Computed values

perovskite SrVO3 by r²SCAN (remark: doubtful: the average over energy may be far from the value at the Fermi level itself, and can even change the other way) -> average DOS within approximately ±0.2 eV of the Fermi level 0.281 states/eV per atom, spin polarisation in the vicinity of the Fermi level 87.57 %
Ta [Im-3m] by DFT-LDA -> C44 75.59 GPa, ν (Hill average) 0.354, longitudinal sound speed in the polycrystalline material 4.256 km/s, polycrystalline transverse sound velocity 2.021 km/s, Debye temperature from elastic constants 261.5 K [expt.: C44 82.5 GPa (at 25 °C, by ultrasonic pulse superposition, on a single crystal), Poisson's ratio 0.342 (bcc, 298 K), longitudinal speed of sound 4162 m/s, or 4.162 km/s (isotropic, derived from tabulated elastic moduli), transverse speed of sound 2.066 km/s (cubic, 0 K), Debye temperature 245 K (bcc, calorimetric, approximate)]
GeSi5 [P3m1] by DFT-LDA -> cell volume per atom 20.3 Å³ per atom
pyrochlore Cd2Sb2O7 by GGA-PBEsol -> cell volume per atom 12.5 Å³ per atom
TiMoN2 [P-3m1], at 15 GPa by GGA-PBEsol -> average DOS within approximately ±0.2 eV of the Fermi level 0.244 states/eV per atom
YAP (YAlO3) by GGA-PBE -> cell volume per atom 10.4 Å³ per atom [expt.: YAlO3 (P63/mmc): volume 12.34 Å³/atom (diffraction)]
MoReS3Se [P3m1], +3.6% biaxial strain in the (0001) plane by r²SCAN -> net magnetic moment μ 0.13 μ_B/atom
Ga5C3N [P63mc] by PET-OMat-S (machine-learned potential) -> cell volume per atom 12.5 Å³ per atom
SiO2 [I4/mmm], at 12 GPa by GGA-PBEsol -> hole effective mass mh* harmonically averaged over directions 1.677 mₑ
LaYNb2O8 [C2] by GGA-PBE (remark: doubtful) -> hole effective mass mh* harmonically averaged over directions 1.778 mₑ
ordered In0.5Al0.5N [P3m1], on the lattice of GaAlN2 by GW (G₀W₀@PBE) -> calculated minimum vertical band gap 1.776 eV [expt.: In0.5Al0.5N (alloy, wurtzite, P63mc): optical gap 2.56 eV (film, sputtered on sapphire, degenerate n-type 10^20-10^21 cm-3, Burstein-Moss shifted)]
ZrNbN2 [P4/mmm] by GGA-PBE -> average DOS within approximately ±0.2 eV of the Fermi level 0.447 states/eV per atom
WS2 [P63/mmc], +3% uniaxial strain along [1-100] by GW (G₀W₀@PBE) -> calculated band-gap energy 1.24 eV [expt.: unstrained WS2 (P63/mmc): band gap 1.4 eV (indirect, bulk)]
Si2CGe [P3m1] by DFT-LDA -> average DOS within approximately ±0.4 eV of the Fermi level 0.191 states/eV per atom
AlBNP [P-6m2], -1% uniaxial strain along [11-20] by CHGNet 0.3.0+D3(BJ) (machine-learned potential) -> strain energy Es 0.801 meV atom⁻¹, tension-positive uniaxial stress -1.643 GPa
GaAlN2 [P3m1], +1% biaxial strain in the (0001) plane, other dimensions held by GGA-PBEsol -> electron effective mass m* 0.22 mₑ
TaNbTe5 [Pm] by PET-OMAD-S (machine-learned potential) -> Hill shear modulus 20.13 GPa, VRH Young's modulus 53.61 GPa, ν (Hill average) 0.332, longitudinal sound speed in the polycrystalline material 3.570 km/s, polycrystalline transverse sound velocity 1.792 km/s, Debye temperature from elastic constants 183.8 K
ZnGeN2 [Pna21], on the lattice of ZnSiN2 by GGA-PBE -> static dielectric constant ε0 9.4
Ge3HfTi2O9 [P4mm] by GGA-PBE -> hole effective mass mh* harmonically averaged over directions 0.801 mₑ
GaS [P63mc] by HSE06@PBE -> calculated minimum vertical band gap 2.413 eV [expt.: GaS (hexagonal layered, P63/mmc): smallest direct gap 3.1 eV]
LaNi4B4 [P42/n] by GGA-PBE -> highest spin moment of any atom 0.000 μ_B
ordered Cd0.5Zn0.5Se [P3m1], on the lattice of CdZnS2 by DFT-LDA -> hole effective mass mh* harmonically averaged over directions 0.256 mₑ
Au2AgSn3 [P-3m1] by MACE-MPA-0 (machine-learned potential) -> C44 16.60 GPa
NbSnS4 [P-6m2] by DFT-LDA -> ΔHf -0.72 eV per atom